DFT results

compound, symmetry, case, method, result, experiment
MgZnSSe, "P3m1, No. 156", -, PBE+D3(BJ), cell volume per atom 22.5 Å3/atom, -
LaYAl2O6, "R32, No. 155", "Sn-on-Al substitution (SnAl), 1 in 8", PBEsol, total spin moment per cell 1 μ_B; largest local magnetic moment (spin contribution) 0.232 μ_B, -
ordered Hf0.5Zr0.5Al3, "I4mm, No. 107", -, PBEsol, formation energy from the elements -0.46 eV atom⁻¹, -
delta′-Ti2N, -, "(001) facet, 8.8 Å film", PW91, calculated energy gap 0.00 eV, -
RuNi, "R-3m, No. 166", -, r2SCAN, N(E) within ~0.4 eV of E_F 1.302 states/eV per atom, -
SnO2, "P3_221, No. 154", "(0001) facet, 12.8 Å film", PBE, nearest-neighbor distance averaged over all atoms 1.979 Å; film thickness measured between the outermost atomic centers 9.825 Å; separation of the closest pair of atoms 1.942 Å, -
BN, "P-6m2, No. 187", -, PBE0@PBE, calculated direct band gap 6.525 eV, "BN (hexagonal (h-BN), P63/mmc): smallest direct gap = 6.4 eV (film, 300 K, photocurrent spectroscopy)"
WAsBr, Pm, "sheet, 1 layer", PBE+D3(BJ), nearest-neighbor distance averaged over all atoms 2.605 Å; out-of-plane distance between the outermost atoms 3.999 Å; a 3.114 Å; b-axis length 6.023 Å, -